Formula; Space group; System; measured; Functional; Result
triclinic ordered Hf₀.₅Zr₀.₂₅Ti₀.₂₅O₂; P1, No. 1; -; -; GGA-PBEsol; "mean electronic relative permittivity 5.572; long-wavelength refractive index (mean over directions) 2.361"
orthorhombic ordered Mg₀.₅Zn₀.₅F₂; Cmmm, No. 65; (100)-oriented surface, slab thickness = 10.1 Å; -; GGA-PBE; "mean distance to the nearest neighbour 1.998 Å; distance between the film's outermost nuclei 9.233 Å; shortest distance between two atoms 1.921 Å"
monoclinic ZrSnS₄; P2/m, No. 10; nanosheet, 5L; -; optB88-vdW; cleavage energy 0.43 J/m2
löllingite (FeAs₂); -; -; a = 5.3, b = 5.984, c = 2.882 Å (diffraction, on the paper's own axes); GGA-PBEsol; "lattice constant a 5.244 Å; lattice constant b 5.906 Å; lattice constant c 2.841 Å"